Calculations on ZnGaF5 (Immm) (+3% uniaxial strain along [100]) with GLLB-SC yield a calculated minimum vertical band gap of 7.612 eV.

With MACE-MPA-0 (machine-learned potential), we obtain for rhombohedral CdPb₄Se₂Te₃ (R3m) a bulk modulus B_0 of 41 GPa.

With DFT (PBEsol), we obtain for Fe4Ni3Pt2 (Imm2) a volume of 12.0 Å³ per atom.

Calculations on monoclinic C₁₆H₆S₆ (C2/c) (at 1.5 GPa) with HSE06+D3(BJ) yield a calculated minimum vertical band gap of 2.292 eV and a directional harmonic mean hole mass ⟨1/m_h*⟩⁻¹ of 1.046 m_e.

With DFT (PBEsol), we obtain for cubic AlFeRuCr (F4̄3m) a net spin moment of 0.24 μB per atom.

With DFT (PBEsol), we obtain for orthorhombic Fe₃SiO (Cmcm) a density of states within about 0.2 eV of the Fermi energy of 1.043 states/eV per atom, a spin polarization near E_F of -48.79 % and a maximum local spin moment of 1.922 μ_B.

Calculations on monoclinic C₃HClS₃ (P2₁/c) with r²SCAN+D3(BJ) yield a unit-cell edge length a of 3.988 Å, a cell length b of 10.61 Å, a c-axis length of 13.53 Å, a mass density of 1.966 g/cc, a mean nearest-neighbour distance of 1.497 Å and a ∠(a, c) of the conventional cell of 95.30 degrees.

With r²SCAN-L, we obtain for cubic InAuPdZr (F4̄3m) (ε_biax = -2% in the (111) plane) a density of states within about 0.2 eV of the Fermi energy of 0.445 states/eV per atom, a Fermi-surface average of v_F of 5.709 10⁵ m/s, an energy difference ΔE with respect to the unstrained lattice of 12.03 meV atom⁻¹ and an avg. in-plane stress (+ = tension) of -4.817 GPa.

Calculations on ZrAgGe2 (P4/nmm) (on the lattice of ZrCuGe2) with DFT (r2SCAN) (remark: doubtful) yield a density of states within about 0.2 eV of the Fermi energy of 0.383 states/eV per atom.

With r²SCAN+D3(BJ), we obtain for monoclinic TaHfTeSSe₂ (C2/m) (ε_biax = +0.8% in the (010) plane) a volume of 24.9 Å³ per atom.

With TASK, we obtain for wurtzite-derived Zn₂PN₃ (+2% equibiaxial strain in (001), other strain components zero) a calculated bandgap of 3.54 eV. Measurements on unstrained Zn2PN3 (Cmc21) find a band gap of 3.8 eV (powder, 295 K, diffuse reflectance).

Calculations on tetragonal ordered Ba₀.₅Sr₀.₅AuSF (P4mm) with vdW-DF2 yield a minimum optical phonon frequency ω_min at the Γ point (imaginary modes negative) of -113.8 cm⁻¹.

Calculations on MnTiCu (P4/nmm) with DFT (r2SCAN) yield a calculated bandgap of 0.00 eV.

Calculations on orthorhombic GaTi₅ (Cmmm) with DFT (PBEsol) (remark: without LO-TO splitting) yield a maximum zone-center phonon frequency (no LO-TO splitting) of 260 cm⁻¹.

Calculations on rhombohedral ZrAg₂Cl₆ (R3̄) with DFT-LDA yield a calculated bandgap of 2.44 eV.

Calculations on monoclinic C₁₀H₄Cl₂N₄S₄ (P2₁/c) with DFT-LDA (remark: doubtful) yield an effective mass of electrons of 0.93 m_e.

Calculations on triclinic C₆H₂B₂Cl₂Te₄ (P1̄) (at 2 GPa) with optB88-vdW yield a calculated bandgap of 1.71 eV.

Calculations on orthorhombic ordered CaZn₂Al₀.₅Ga₁.₅ (C222) with HSEsol yield a calculated bandgap of 0.00 eV.

With TM, we obtain for CsHg2GaTe4 (I222) a volume of 37.4 Å³ per atom.

Calculations on CsGeO6Cl (P312) (-0.8% uniaxial strain along [11-20]) with r²SCAN+D3(BJ) yield an effective mass of electrons of 0.72 m_e.

With DFT (PBEsol), we obtain for trigonal PtNiCa₂O₆ (P3̄m1) an effective mass of electrons of 1.10 m_e.

Calculations on orthorhombic CoV₅ (Cmmm) with MEAM (force field) yield a G_H of 58.18 GPa, an isotropic Young's modulus in the Voigt–Reuss–Hill (VRH) scheme of 155.8 GPa, a ν_H of 0.339, a longitudinal sound speed in the polycrystalline material of 5.986 km s⁻¹, a transverse acoustic velocity v_T in polycrystalline form of 2.958 km s⁻¹ and a Debye characteristic temperature from elastic data of 419.8 K.

Calculations on Cs2BaCd2S4 (C2/m) with hybrid DFT (HSE06) yield a calculated bandgap of 2.86 eV.

With PBEsol+DMFT, we obtain for CoNiAs (Pnma) a maximum PM-phase persistent d-shell moment of 0.096 μ_B, a largest instantaneous d-shell magnetic moment of 1.371 μ_B and a m*/m_band of 1.385.

With r²SCAN+D3(BJ), we obtain for Ti3VS3Se5 (P3m1) (on the lattice of Mo3VS3Se5) a density of states within about 0.4 eV of the Fermi energy of 0.330 states/eV per atom, a spin polarization near E_F of -7.19 % and a maximum local spin moment of 1.021 μ_B.

With HISS, we obtain for cubic PtBa₄ (Pm3̄m) (ε_biax = +0.75% in the (001) plane) a volume of 53.7 Å³ per atom.

With BLYP, we obtain for rhombohedral AlIn₄N₄As (R3m) (remark: doubtful: it includes the strain energy of another functional's geometry) an E_f of -0.12 eV per atom.

With DFT (r2SCAN), we obtain for Ti3Sb (Cmcm) a mass density of 6.271 g/cc, a mean nearest-neighbour distance of 2.763 Å, a unit-cell edge length a of 5.640 Å, a cell length b of 10.51 Å, a c-axis length of 4.743 Å and a mean bond length between the Sb site and its 12 nearest neighbours of 2.931 Å.

With vdW-DF-C09, we obtain for trigonal Zn₂BaP₂ (P3̄m1) a calculated bandgap of 0.56 eV.

Calculations on PbTe (Pm-3m) with BEEF-vdW yield a density of states within about 0.2 eV of the Fermi energy of 0.601 states/eV per atom and a Fermi-surface average of v_F of 5.414 10⁵ m/s.

Calculations on tetragonal Fe₄LaCaSi₄ (P4/mmm) (at the lattice parameters of CaLaFe₄Ge₄) with hybrid DFT (HSE06) yield a calculated bandgap of 0.00 eV.

With HSE06+D3(BJ), we obtain for trigonal C₆H₁₆ClN (P31c) (at 2 GPa) a calculated bandgap of 7.62 eV.